First-principles data

| crystal | space group | case | functional | remark | result | observed |
|---|---|---|---|---|---|---|
| Ba3HfSn2O9 | P-3m1 | substitutional vanadium on the Sn site, 1 out of 6 | DFT-PBEsol | - | calculated widest gap near the Fermi level 2.164 eV; calculated gap between filled and empty levels 0.000 eV | - |
| wurtzite beryllium oxide | P63mc | substitutional Pt on the Be site, 1 out of 18 | r²SCANh | - | calculated widest gap near the Fermi level 2.345 eV; calculated gap between filled and empty levels 1.952 eV; net spin moment of the cell 2 μB; largest spin moment on one atom 1.299 μB | undoped BeO (wurtzite, P63mc): band gap 10.6 eV |
| Ga3PAsSb | P21 | - | AM05 | - | calculated widest gap near the Fermi level 0.298 eV; calculated gap between filled and empty levels 0.298 eV | - |
| strontium peroxide (SrO2) | Cmcm | substitutional Bi on the Sr site, 1 out of 12 | B3PW91 | - | calculated widest gap near the Fermi level 2.022 eV; calculated gap between filled and empty levels 2.022 eV; net spin moment of the cell 1 μB; largest spin moment on one atom 0.343 μB | - |
| SrBi2O4 | C2/m | S substituting for O (site 2 of 4), 6.25% S | r²SCAN+rVV10 | - | calculated widest gap near the Fermi level 2.942 eV; calculated gap between filled and empty levels 2.942 eV | - |
| AgGa2AsSe2 | I-4m2 | Ge substituting for Ga, 1 in 10 | DFT-HSE06 | - | calculated widest gap near the Fermi level 0.514 eV; calculated gap between filled and empty levels 0.000 eV | - |
| Mg2Ac4Ni2O11N | Pm | dopants far apart | DFT-HSE06 | - | calculated widest gap near the Fermi level 1.551 eV; calculated gap between filled and empty levels 1.551 eV; net spin moment of the cell 2 μB; largest spin moment on one atom 0.684 μB | - |
| TaIrCoAl | R3m | neutral Co-on-Ir antisite, 32-atom cell | r²SCANh | - | calculated widest gap near the Fermi level 0.826 eV; calculated gap between filled and empty levels 0.826 eV; net spin moment of the cell 0.000 μB; largest spin moment on one atom 1.852 μB | - |
| Cs2Sr2PAs | P4mm | substitutional Si on the As site, 12.5% Si doping | DFT-r2SCAN | doubtful | calculated widest gap near the Fermi level 0.646 eV | - |
| InWO4F | C2/m | - | AM05 | - | calculated widest gap near the Fermi level 4.454 eV; calculated gap between filled and empty levels 4.454 eV | - |
| HP-clinoenstatite magnesium metasilicate | - | - | B3LYP | - | calculated widest gap near the Fermi level 7.062 eV; calculated gap between filled and empty levels 7.062 eV | MgSiO3 (enstatite, Pbca): band gap 8.8 eV (300 K, normal-incidence specular reflectance) |
| Zr2BrCl5 | Amm2 | - | DFT (LDA) | - | calculated widest gap near the Fermi level 1.813 eV; calculated gap between filled and empty levels 0.024 eV | - |
| wurtzite indium arsenide | P63mc | - | DFT-HSE06 | - | calculated widest gap near the Fermi level 0.493 eV; calculated gap between filled and empty levels 0.493 eV | InAs (wurtzite, P63mc): band gap 0.48 eV (nanostructure, 10 K, polarized photocurrent spectroscopy) |
| Cu3Ga3Se2Te4 | Cc | - | TM | - | calculated widest gap near the Fermi level 0.337 eV; calculated gap between filled and empty levels 0.337 eV | - |
| cotunnite HfO2 | Pnma | Ca substituting for Hf, 1 in 16 | DFT-HSE06 | doubtful: the run may have ended in a false, metastable or unconverged electronic or spin state | calculated widest gap near the Fermi level 3.966 eV; calculated gap between filled and empty levels 0.000 eV; largest spin moment on one atom 0.593 μB | undoped HfO2 (phase not stated): band gap 5.68 eV (approximate value) |
| Y3CuSiSe7 | P63 | - | DFT-HSE06 | - | calculated widest gap near the Fermi level 2.433 eV; calculated gap between filled and empty levels 2.433 eV | - |